{"formula": "InF3", "sg": "R-3c", "xc": "GW (G0W0@PBE)", "computed band gap [eV]": 7.19, "experiment": "band gap 8.2 eV"}
{"formula": "ScSi2V", "sg": "Pmc21, orthorhombic", "case": "+4.5% uniaxial deformation along [001], cell otherwise fixed", "xc": "PBE", "computed band gap [eV]": 0.00}
{"formula": "MoSe7TeW3", "sg": "Cm, monoclinic", "case": "[001]–[010] shear strain: +1.12%", "xc": "PBE0", "remark": "doubtful: the k-points may have missed a band edge, or a crossing of bands", "computed band gap [eV]": 2.02}
{"formula": "Sb2Te3", "case": "two-dimensional (2D) nanosheet, uniaxial Δa/a0 = +0.8%, with a the shortest lattice vector", "xc": "HSE06@PBE", "computed band gap [eV]": 1.01}
{"formula": "MoSSe", "sg": "P63mc", "xc": "PBE+D3(BJ)", "computed band gap [eV]": 0.68, "experiment": "MoSSe (P3m1): optical gap 1.68 eV (film, 1 layer, photoluminescence)"}
{"formula": "S2Se3Te3Ti4", "sg": "P3m1, trigonal", "xc": "r²SCAN+D3(BJ)", "computed band gap [eV]": 0.00}
{"formula": "CoCuInSb", "sg": "Pmn21, orthorhombic", "case": "+2.4% isotropic strain within the (001) plane", "xc": "PBE", "computed band gap [eV]": 0.00}
{"formula": "Al3P2As", "sg": "P3m1", "case": "-2.4% biaxial strain in the (0001) plane", "xc": "PBE", "computed band gap [eV]": 1.07}
{"formula": "CdS2Zn", "sg": "P3m1, trigonal", "case": "+2% isotropic strain within the (10-10) plane", "xc": "HSE06@PBE", "computed band gap [eV]": 2.13}
{"formula": "InGa2P3", "sg": "P3m1", "case": "+0.5% biaxial strain in the (0001) plane", "xc": "HSE06@PBE", "computed band gap [eV]": 1.78}
{"formula": "CSn", "sg": "P63mc, hexagonal", "xc": "HSE06@PBE", "computed band gap [eV]": 1.39}
{"formula": "omeiite (As2Os)", "sg": "Pnnm, orthorhombic", "case": "+1.5% isotropic strain within the (010) plane", "xc": "HSE06@PBE", "computed band gap [eV]": 1.17, "experiment": "unstrained As2Os (Pnnm): optical gap 0.9 eV (298 K, approximate, diffuse reflectance)"}
{"formula": "AlInS3", "sg": "R3c, rhombohedral", "case": "-1% isotropic strain within the (0001) plane", "xc": "PBEsol", "computed band gap [eV]": 1.67}
{"formula": "WVCN", "sg": "I-4m2", "xc": "PBEsol", "computed band gap [eV]": 0.00}
{"formula": "SSbZn", "sg": "Pnma, orthorhombic", "xc": "PBEsol", "computed band gap [eV]": 0.00}
{"formula": "ZrNbNi2", "sg": "Pm", "xc": "rSCAN", "computed band gap [eV]": 0.00}
{"formula": "GeN2OSi", "sg": "P21, monoclinic", "case": "+2% [010] uniaxial strain", "xc": "HSE06@PBE", "computed band gap [eV]": 5.12}
{"formula": "BCLi", "sg": "P63/mmc, hexagonal", "xc": "HSE06", "computed band gap [eV]": 1.60}
{"formula": "ferroelectric LiO3Ta", "case": "+1% isotropic strain within the (0001) plane", "xc": "PBE0@PBE", "computed band gap [eV]": 6.23, "experiment": "unstrained LiO3Ta (R3c): band gap 4.71 eV (UV absorption edge)"}
{"formula": "W2SSe3", "case": "sheet", "xc": "GFN1-xTB (tight binding)", "computed band gap [eV]": 0.00}
{"formula": "Cu3Al", "sg": "Pmmn", "case": "-0.5% biaxial strain in the (010) plane", "xc": "PBEsol", "computed band gap [eV]": 0.00}
{"formula": "Ba2O6ScTa", "sg": "Pmm2, orthorhombic", "xc": "PBE", "computed band gap [eV]": 1.29, "experiment": "Ba2O6ScTa (Fm-3m): band gap 4.66 eV (powder, diffuse reflectance)"}
{"formula": "cubic double perovskite MgO6Sr2W", "case": "+3.6% isotropic strain within the (001) plane", "xc": "AM05", "computed band gap [eV]": 2.66, "experiment": "unstrained MgO6Sr2W (phase not stated): optical gap 3.6 eV (absorption onset, approximate)"}
{"formula": "NbO6Rb2Ta", "sg": "P4/mmm, tetragonal", "xc": "BLYP", "computed band gap [eV]": 1.54}
{"formula": "Se2Te2VY", "sg": "P-6m2, hexagonal", "xc": "HSE06", "computed band gap [eV]": 0.00}
{"formula": "AsF5", "sg": "I4/m, tetragonal", "case": "under 1.5 GPa", "xc": "HSE06@PBE", "computed band gap [eV]": 6.02}
{"formula": "Mo3N4V", "sg": "P-3m1, trigonal", "case": "+2% isotropic strain within the (0001) plane", "xc": "r²SCAN", "computed band gap [eV]": 0.00}
{"formula": "CGe3", "sg": "P-4m2, tetragonal", "case": "[100]–[001] shear strain: +2.4%", "xc": "GFN1-xTB (tight binding)", "computed band gap [eV]": 0.00}
{"formula": "Sb4S3Te3", "sg": "C2/m", "xc": "HSE06", "remark": "doubtful: the step to a band edge, which was taken from another method's bands, may not hold here", "computed band gap [eV]": 0.00}
{"formula": "Al2Ba3Si2", "sg": "Immm, orthorhombic", "case": "-0.5% isotropic strain within the (001) plane", "xc": "LDA", "computed band gap [eV]": 0.00}
{"formula": "Al3Lu", "sg": "P63/mmc, hexagonal", "xc": "r²SCAN", "computed band gap [eV]": 0.00, "experiment": "Al3Lu (Pm-3m): band gap 0 eV (a metal, no gap)"}
{"formula": "Mo3N4Nb", "sg": "P-3m1, trigonal", "xc": "r²SCAN", "computed band gap [eV]": 0.00}